formula; space group; case; functional; remark; result; experiment
monoclinic Ga4O7Sr; C2/c; -0.75% uniaxial strain along [010]; HSE06 hybrid DFT; -; calculated band gap 4.41 eV; -
Zn4SnS3Se2; Imm2; -; PET-OMAD-S (machine-learned potential); without LO-TO splitting; highest optical phonon frequency at Γ 248 cm⁻¹; -
tetragonal B2IrN2NiY2; P-4m2; -; MACE-MPA-0 (machine-learned potential); -; frequency of the lowest Γ-point optical mode (negative values denote imaginary frequencies) 100.8 cm⁻¹; -
tetragonal BaSiZn3; I4mm; -; PET-MAD-S 1.6 (machine-learned potential); -; "C44 44.60 GPa; VRH Poisson's ratio 0.263; vL (polycrystal) 4.080 km/s; S-wave velocity of the polycrystalline material 2.313 km/s; Debye temperature from elastic constants 278.5 K"; -
Ba2ZrPbO6; Fm-3m; +1% uniaxial strain along [111]; r2SCAN meta-GGA; -; calculated band gap 2.73 eV; -
rhombohedral O8PSr3V; R3m; at 10 GPa; r2SCAN meta-GGA; -; calculated band gap 4.44 eV; -
monoclinic Cl5FNa2Sn; Cm; -; r²SCAN+D3(BJ)-ATM; -; "average high-frequency dielectric constant 2.744; static refractive index n(0) averaged over directions 1.656"; -
VZrTaO6; P42nm; on the lattice of VRuTaO6; HSE06 hybrid DFT; -; largest atomic spin magnetic moment 1.582 μ_B; -
zincblende CdS; -; +2.4% uniaxial strain along [111]; DFT (PBEsol); -; average volume per atom 24.9 Å³ per atom; unstrained CdS (F-43m): volume 24.81 Å³/atom (diffraction)
rhombohedral CrVZr2; R-3m; -; DFT (PBEsol); -; formation energy from the elements 0.23 eV/atom; -
trigonal Cd2Hg2Se3Te; P3m1; -; HSE06 hybrid DFT; -; calculated smallest direct gap 0.285 eV; -
triclinic AlGaHgSe3Te; P1; -; r2SCAN meta-GGA; -; "hole effective mass (harmonic mean over directions) 0.353 mₑ; frequency of the highest optical mode at Γ in the computed cell 358.6 cm⁻¹; ΔE_mix vs. I-4 HgGaAlTe4 and I-4 HgGaAlSe4 8.059 meV atom⁻¹"; -
orthorhombic ordered In0.5Al0.5S; Pnma; -; r2SCAN meta-GGA; -; average volume per atom 24.7 Å³ per atom; -
LaPbSbO6; P312; -; DFT (PBEsol); -; "C33 138.4 GPa; C44 56.37 GPa; VRH Poisson's ratio 0.329; vL (polycrystal) 5.218 km/s; S-wave velocity of the polycrystalline material 2.633 km/s; Debye temperature from elastic constants 357.8 K"; -
NbNiPt; C2/c; +1.5% biaxial strain in the (001) plane; PET-MAD-S 1.6 (machine-learned potential); without LO-TO splitting; highest optical phonon frequency at Γ 284 cm⁻¹; -
CaLaAuCu; F-43m; -; r²SCAN-L; -; formation energy from the elements -0.48 eV/atom; -